MACE-MPA-0 (machine-learned potential) predicts that strontium lanthanum iron oxide (SrLaFe2O6) (space group P4/mmm, tetragonal) (remark: without LO-TO splitting) has a maximum zone-center phonon frequency (no LO-TO splitting) of 478 cm-1.

DFT (PBE) gives technetium mononitride (space group Pm-3m, cubic) (under 6 GPa pressure) a calculated energy band gap of 0.00 eV.

DFT (PBEsol) gives silver gold telluride (AgAuTe) (space group Cmcm, orthorhombic) (-3% strain applied along the [001] axis) a lowest zone-centre optic mode frequency (negative when imaginary) of 19.99 cm-1.

DFT (PBEsol) predicts that PdNiGe2 (space group Pmn21) (+0.5% uniaxial strain along [100]) has a maximum first-shell bond length around germanium of 2.884 Å and a mean lateral strain ε_lat of -0.224 %.

GW (G₀W₀@PBE) gives hafnium zirconium titanium oxide (HfZr2TiO8) (space group C222, orthorhombic) ((001) biaxial strain, ε = -2%) a calculated energy band gap of 4.71 eV.

DFT (PBEsol) predicts that the Ru-Cu compound Ru5Cu3 (space group Im-3m, cubic) has a theoretical density of 11.21 g/cm³, a mean nearest-neighbor separation of 2.558 Å, an a-axis lattice constant of 5.909 Å and an average distance from the Cu site to its 8 nearest neighbors of 2.558 Å.

SevenNet-l3i5 (machine-learned potential) predicts that ytterbium tin oxide (Yb3SnO) (space group Pm-3m, cubic) has a shear modulus (VRH average) of 38.28 GPa, a modulus of elasticity (Hill average) of 96.38 GPa, an elastic stiffness constant C11 of 117.6 GPa, an elastic stiffness constant C12 of 41.11 GPa and an elastic stiffness constant C44 of 38.30 GPa.

RPBE predicts that HfWO5 (space group I4mm) (remark: doubtful: it includes the strain energy of another functional's geometry) has an enthalpy of formation of -2.47 eV per atom.

GFN1-xTB (tight binding) predicts that beta-Ga2O3 (space group C2/m) has a V/N of 11.2 Å³/atom. As measured, Ga2O3 (C2/m) has a volume of 10.44 Å³/atom (273 K, diffraction).

PET-MAD-S 1.6 (machine-learned potential) predicts that ordered Ge0.25Si0.75O2 (space group Cmmm, orthorhombic) ((010) biaxial strain, ε = +1.5%) has a V/N of 8.4 Å³/atom.

MACE-MPA-0 (machine-learned potential) predicts that indium gallium sulfide (InGaS3) (space group I4/mcm, tetragonal) has a lowest zone-centre optic mode frequency (negative when imaginary) of -195.6 cm-1.

HSE06@PBE gives Cd3SeTe2 (space group P3m1, trigonal) (under 1.5 GPa pressure) a calculated direct band gap of 1.121 eV.

DFT-LDA predicts that a 2D form of GeTaVS6 (remark: doubtful: the gap is so narrow that the bands may be inverted) has a me* of 2.98 m_e.

PET-OMat-S (machine-learned potential) predicts that FeCoPtNi5 (space group P4/mmm) (+2.4% uniaxial strain along [110]) has a V/N of 11.7 Å³/atom.

PBE0 gives Hf3N2O3 (space group Cmcm, orthorhombic) a calculated energy band gap of 5.36 eV.

rVV10 predicts that Sn4S2TeSe (space group Pm, monoclinic) ((001) biaxial strain, ε = -1.2%) has a maximum first-shell bond length around sulfur of 2.721 Å and a relative change in the (001) interplanar spacing of 0.721 %.

r2SCAN meta-GGA gives strontium ruthenium niobium oxide (Sr2RuNbO6) (space group I4/m, tetragonal) an electronic DOS in a window of about ±0.2 eV centered on the Fermi energy of 0.295 states/eV per atom, a spin polarization near EF of -99.83 % and a largest local spin magnetic moment μ_spin of 0.624 μB.

PET-MAD-S 1.6 (machine-learned potential) predicts that germanium carbide (space group P-6m2, hexagonal) (remark: doubtful: it includes the strain energy of another functional's geometry) has a total energy with respect to the P63/mmc structure of 876.6 meV/atom.

LAK predicts that barium molybdenum oxide (BaMoO3) (space group C2/m, monoclinic) (using the BaBiO3 cell parameters) (remark: doubtful) has an electronic DOS in a window of about ±0.4 eV centered on the Fermi energy of 0.428 states/eV per atom, a spin polarization near EF of -28.75 % and a largest local spin magnetic moment μ_spin of 2.272 μB.

optB88-vdW gives InAlSb2 (space group Cm) a me* of 0.04 m_e.

optB88-vdW gives tungsten trisulfide (space group Pm-3m, cubic) ((111) biaxial strain, ε = -1.2%) (remark: without LO-TO splitting) a maximum zone-center phonon frequency (no LO-TO splitting) of 375 cm-1.

DFT (PBEsol) gives MoSO4 (space group Cmmm) a V/N of 10.5 Å³/atom.

PBE+D3(BJ) gives 2H-SnS2 (space group P-3m1) (+2% biaxial strain in the (0001) plane) an E_strained − E_unstrained of 7.844 meV/atom and a mean in-plane stress (negative in compression) of 2.722 GPa.

DFT (PBEsol) gives Zn4S2SeTe (space group Pmm2, orthorhombic) ((010) biaxial strain, ε = -1%) a lowest zone-centre optic mode frequency (negative when imaginary) of 43.96 cm-1.

DFT (PBEsol) predicts that the Co-Pd compound Co5Pd3 (space group Pm, monoclinic) ((100) biaxial strain, ε = -1%) has a net magnetic moment μ of 1.20 μ_B/atom.

DFT (PBE) predicts that gold barium tin oxide (Au2BaSnO4) (space group P-3m1, trigonal) has a theoretical density of 7.467 g/cm³, a mean nearest-neighbor separation of 2.098 Å, an a-axis lattice constant of 3.837 Å, a c lattice constant of 12.45 Å and an average distance from the Ba site to its 6 nearest neighbors of 2.623 Å.

PET-OMat-S (machine-learned potential) gives tantalum platinum sulfide (TaPtS4) (space group C2/m, monoclinic) (remark: doubtful: it includes the strain energy of another functional's geometry) an enthalpy of formation of -0.57 eV per atom.

HSE06 hybrid DFT predicts that a 2D form of germanium selenide has a calculated energy band gap of 1.26 eV.

DFT (PBEsol) gives barium bismuth tantalum oxide (Ba2BiTaO6) (space group R-3, rhombohedral) a total energy with respect to the Amm2 structure of -124.1 meV/atom.

HSE06@PBE predicts that potassium tantalate (space group Pm-3m, cubic) has a calculated energy band gap of 3.89 eV. When KTaO3 (Pm-3m) is measured, the band gap is 3.5 eV (n-type).

PBE+SOC predicts that a 2D form of SnSb2Te4 (+0.8% equibiaxial in-plane strain) has a calculated energy band gap of 0.39 eV.

MACE-MPA-0 (machine-learned potential) predicts that nickeline (nickel arsenide) (space group P63/mmc, hexagonal) ((0001) biaxial strain, ε = -3%) has a V/N of 14.1 Å³/atom. In the lab, unstrained NiAs (P63/mmc) shows a volume of 14.07 Å³/atom (diffraction).